Calculated properties

Task: estimate the Boltzmann equation in r²SCAN+rVV10 result for Sn2O3 (ditin trioxide) (P2_1/c, monoclinic) (temperature: 300).
Answer: mean lattice thermal conductivity at 300 K by the Boltzmann equation in r2SCAN 9.01 W/(m K), lattice thermal conductivity in its worst direction at 300 K by the Boltzmann equation in r2SCAN 3.01 W/(m K), ratio of the lattice thermal conductivity in r2SCAN with dispersion forces at 300 K in the best direction to that in the worst 4.54, mean width of the phonons, as a share of their frequency, in r2SCAN with dispersion forces at 300 K 1.0 % and share of the lattice thermal conductivity that is tunnelling between modes at 300 K by the Boltzmann equation in r2SCAN 2.00 %

Q: What does Boltzmann equation in r²SCAN give for β-NaFeO2-type magnesium silicon nitride (temperature: 300, grain: 1000)?
A: The mean lattice thermal conductivity at 300 K by the Boltzmann equation in r2SCAN is 58.30 W/(m K), the lattice thermal conductivity in its worst direction at 300 K by the Boltzmann equation in r2SCAN is 53.60 W/(m K), the ratio of the best direction's lattice thermal conductivity to the worst's at 300 K by the Boltzmann equation in r2SCAN is 1.14, the mean width of the phonons, as a share of their frequency, at 300 K by the Boltzmann equation in r2SCAN is 0.40 %, the share of the lattice thermal conductivity that is tunnelling between modes at 300 K by the Boltzmann equation in r2SCAN is 1.00 % and the mean lattice thermal conductivity in grains of 1000 nm at 300 K by the Boltzmann equation in r2SCAN is 43.71 W/(m K).
In the lab, MgSiN2 (Pna21) shows a thermal conductivity of 21.9 W/(m K) (ceramic).

Q: What does Boltzmann equation in r²SCAN give for chalcopyrite copper gallium ditelluride (temperature: 300)?
A: The mean lattice thermal conductivity at 300 K by the Boltzmann equation in r2SCAN is 11.85 W/(m K), the lattice thermal conductivity in its worst direction at 300 K by the Boltzmann equation in r2SCAN is 11.84 W/(m K), the ratio of the best direction's lattice thermal conductivity to the worst's at 300 K by the Boltzmann equation in r2SCAN is 1.00 and the mean width of the phonons, as a share of their frequency, in r2SCAN at 300 K is 1.0 %.
Measurements on it find a thermal conductivity of 6.7 W/(m K) (300 K, less the electrons' part, lattice part).

Q: What does Boltzmann equation in r²SCAN give for MoTiN2 (P6_3/mmc, hexagonal) (temperature: 300, grain: 20) (remark: without scattering by electrons; metallic, and in good metals electrons carry most of the heat; the lattice part leaves out scattering by electrons, so may be too high)?
A: The mean lattice thermal conductivity at 300 K by the Boltzmann equation in r2SCAN is 7.12 W/(m K), the lattice thermal conductivity in its worst direction at 300 K by the Boltzmann equation in r2SCAN is 5.86 W/(m K), the ratio of the best direction's lattice thermal conductivity to the worst's at 300 K by the Boltzmann equation in r2SCAN is 1.32 and the mean lattice thermal conductivity in r2SCAN at 300 K in grains of 20 nm is 4.02 W/(m K).